Within vdW-DF2, the (100) surface of Al₂CuAsSe₂ [I4̄m2] (9.9 Å thick) is found to have a calculated energy gap of 0.0 eV.

ZrSr₃Ba₃O₈ [C2/m] was studied in HSE06 hybrid DFT, where its calculated energy gap equals 4.3 eV.

The (110) surface of ZnAgMn [P4/nmm] (5.9 Å thick) was studied in r2SCAN+rVV10, where its calculated energy gap equals 0.0 eV.

Sn [P4₃2₁2] was studied in r2SCAN meta-GGA, where its calculated energy gap equals 0.3 eV. In experiments on Sn (α (gray tin), Fd-3m), the band gap is 0.0 eV (zero-gap).

The (110) surface of Al₄Ni₃Rh [P4/mmm] (4.1 Å thick) was studied in HSE06 hybrid DFT, where its calculated energy gap equals 0.0 eV.

Within HSE06 hybrid DFT, palmierite-type V₂Sr₃O₈ is found to have a calculated energy gap of 5.4 eV. In experiments on it, the band gap is 3.75 eV (powder, UV-vis diffuse reflectance).

The (010) surface of Pt₄Ca₃Si₂ [C2/m] (8.5 Å thick) was studied in rMS-RPBEl, where its calculated energy gap equals 0.0 eV.

VReCoPt [P2/m] was studied in HSE06 hybrid DFT, where its calculated energy gap equals 0.0 eV.

Within HSE06 hybrid DFT, the (001) surface of Nb11W [Immm] (4.9 Å film) is found to have a calculated energy gap of 0.0 eV.

Al₂Ni₃Y [Cmmm] was studied in TM, where its calculated energy gap equals 0.0 eV.

Within HSE06 hybrid DFT, CoLaPO [P4/nmm] is found to have a calculated energy gap of 0.0 eV. In experiments on it, the band gap is 0 eV (metallic, no gap).

The (112̄0) surface of AlInTe₂ [R3m] (8.1 Å thick) was studied in HSE06 hybrid DFT, where its calculated energy gap equals 0.7 eV.

The (112̄0) surface of MoTa₇ [R3̄m] (9.2 Å thick) was studied in HSE06 hybrid DFT, where its calculated energy gap equals 0.0 eV.

TiNbTaBa₃O₉ [P3m1] was studied in HSE06 hybrid DFT, where its calculated energy gap equals 0.0 eV.

Within DFT (PBEsol), the (110) surface of AgMo₅ [C2/m] (7.7 Å thick) is found to have a calculated energy gap of 0.0 eV.

Within HSE06 hybrid DFT, the (001) surface of LiCaAs [Pnma] (11.8 Å film) is found to have a calculated energy gap of 1.3 eV.

Within r2SCAN meta-GGA, the (112̄0) surface of TiBaF₆ [R3̄m] (7.4 Å thick) is found to have a calculated energy gap of 5.3 eV.

MgMoN2 [P63/mmc] was studied in HSE06 hybrid DFT, where its calculated energy gap equals 1.2 eV.

Within HSEsol, the (100) surface of BiRhCa [Pnma] (14.6 Å thick) is found to have a calculated energy gap of 0.0 eV.

Within r2SCAN meta-GGA, the (101̄0) surface of WV₂ [P3̄m1] (14.7 Å thick) is found to have a calculated energy gap of 0.0 eV.

NiCuBaF₆ [C2] was studied in r2SCAN meta-GGA, where its calculated energy gap equals 1.1 eV.

Within HISS, a (101̄0) slab of La₂CaTe₃ (approx. thickness: 12 Å, orientation: {211} (parent cubic basis), substitution: Y for outermost La) is found to have a calculated energy gap of 0.0 eV.

Within HISS, the (110) surface of Ru4PdSi5 [P4/mmm] (4.1 Å film) is found to have a calculated energy gap of 0.0 eV.

Within N12-SX, the (112̄0) surface of ScFrSe₂ [P6₃/mmc] (10.0 Å thick) is found to have a calculated energy gap of 2.4 eV.

The (001) surface of CdSnGe2O6 [C2/c] (10.5 Å film) was studied in HSE12s, where its calculated energy gap equals 2.7 eV.

The (001) surface of BaLa2SnO6 [P21/c] (13.1 Å film) was studied in HISS, where its calculated energy gap equals 4.2 eV.

The (112̄0) surface of PbMgSe₂ [R3m] (8.0 Å thick) was studied in HSE06 hybrid DFT, where its calculated energy gap equals 2.4 eV.

The (110) surface of CuInSn [F-43m] (17.8 Å film) was studied in r2SCAN meta-GGA, where its calculated energy gap equals 0.0 eV.

Within HSE06 hybrid DFT, the (010) surface of LaYIrGa [Amm2] (4.2 Å film) is found to have a calculated energy gap of 0.0 eV.

CoTeO₃ [Pnma] was studied in HSE06 hybrid DFT (remark: not the ground state), where its calculated energy gap equals 3.7 eV.

Within HSE06 hybrid DFT, PtRuCo₅Nb₅ [Imm2] is found to have a calculated energy gap of 0.0 eV.

Within DFT-LDA, the (112̄0) surface of U₂SbN₂ [P3̄m1] (7.6 Å thick) is found to have a calculated energy gap of 0.0 eV.